Computed values

At the HSE level, LiFeI4 (P2/m) (AFM, alternating (100) planes) (remark: doubtful: a label or description may not fit the structure that was computed) shows a theoretical band gap Eg of 1.07 eV.
At the HSE06+D3(BJ) level, C4H8N10O8 (P-1) shows a theoretical band gap Eg of 3.73 eV.
At the MS1 level, C5H6N2O5 (P-1) (at a pressure of 3 GPa) shows a theoretical band gap Eg of 2.49 eV.
At the GGA-PBEsol level, orthorhombic caesium lead bromide shows a theoretical band gap Eg of 2.75 eV.
According to HSE, RhAuCd2In2 (P4/mmm) has a theoretical band gap Eg of 0.00 eV.
At the TASK level, ScAlBr6 (Fm-3m) shows a theoretical band gap Eg of 2.55 eV.
According to LDA, NaGaTe2 (P-4m2) ((001) in-plane biaxial strain of +1%) (remark: doubtful: the gap is so narrow that the bands may be crossed or inverted) has a theoretical band gap Eg of 0.11 eV.
At the LDA level, MnTaNb (P3m1) shows a theoretical band gap Eg of 0.00 eV.
According to HSE12s, aluminium diboride (AlB2) (P6/mmm) (under uniaxial strain of +3% in the [11-20] direction, other dimensions fixed) has a theoretical band gap Eg of 0.00 eV.
According to HSE06+D3, carbon dioxide (CO2) (Pbcn) has a theoretical band gap Eg of 8.34 eV.
At the HSE12 level, Pb7SiC4 (P3m1) shows a theoretical band gap Eg of 0.00 eV.
At the WC level, HfSn2SiO8 (Immm) shows a theoretical band gap Eg of 2.10 eV.
At the MS0 level, K3Au2Br5 (I4/mmm) (remark: doubtful: the gap is so narrow that the bands may be crossed or inverted) shows a theoretical band gap Eg of 0.04 eV.
According to HSE, Y2ScAlO6 (C2/m) has a theoretical band gap Eg of 5.89 eV.
According to PBEsol+D3, Ba3SiS4O (R3m) (at 1 GPa) has a theoretical band gap Eg of 2.79 eV.
According to HSE06+D3(BJ), 2H-tantalum(IV) selenide (-2.4% [1-100] uniaxial strain) has a theoretical band gap Eg of 0.00 eV. As measured, unstrained TaSe2 (P63/mmc) has a band gap of 0 eV (a metal, no gap).
According to r²SCAN, Mg2ScWO6 (R3) has a theoretical band gap Eg of 0.00 eV.
According to GGA-PBEsol, Ti5Al2C3 (R-3m) has a theoretical band gap Eg of 0.00 eV.
According to HSE, Ba6SSe3Te2 (C2/m) (-2.4% biaxial strain in (100), no Poisson relaxation) has a theoretical band gap Eg of 2.35 eV.
At the SOGGA level, Rb2Ag2HfTe4 (C2/m) (+2% biaxial strain in (001), no Poisson relaxation) shows a theoretical band gap Eg of 0.00 eV.
According to HSE, Pb2SnCdTe4 (R3m) (R3m-type order, 20% pairs of dissimilar atoms) has a theoretical band gap Eg of 0.57 eV.
According to HSE06+D3, krypton (Kr) (Fm-3m) has a theoretical band gap Eg of 8.64 eV. As measured, Kr (solid, Fm-3m) has a band gap of 11.7 eV.
At the PBEsol+SOC level, cubic BaPbO3 (Pm-3m) shows a theoretical band gap Eg of 0.00 eV.
According to mTASK, SiN2O7 (P63/m) has a theoretical band gap Eg of 0.00 eV.
At the PBEsol+D3(BJ) level, calcium selenite (CaSeO3) (P2_1/c) shows a theoretical band gap Eg of 4.28 eV.
At the GGA-PBEsol level, Sc3Mn2IrSnGe2 (Amm2) (+4.5% [010] uniaxial strain) shows a theoretical band gap Eg of 0.00 eV.
According to M08-HX, bismuth disulfide (BiS2) (C2/m) has a theoretical band gap Eg of 3.85 eV. As measured, BiS2 (monoclinic high-pressure phase, C2/m) has a band gap of 1.1 eV (powder, UV-Vis-NIR spectroscopy).
At the HISS level, UCo5Si3 (P4/mmm) (+1.5% biaxial strain in the (001) plane) shows a theoretical band gap Eg of 0.00 eV.
According to r²SCAN, Zr2VAl3 (R-3m) (AFM, alternating (10-11) planes) has a theoretical band gap Eg of 0.00 eV.
According to HSE, Pd3InSn2 (P63/mmc) has a theoretical band gap Eg of 0.00 eV.
According to GW (G₀W₀@PBE), BaPb3 (Pm-3m) has a theoretical band gap Eg of 0.00 eV. Measurements on BaPb3 (R-3m) find a band gap of 0 eV (a metal, no gap).
At the GGA-PBEsol level, Sc6O (P-31m) ((0001) in-plane biaxial strain of -1.2%) shows a theoretical band gap Eg of 0.00 eV.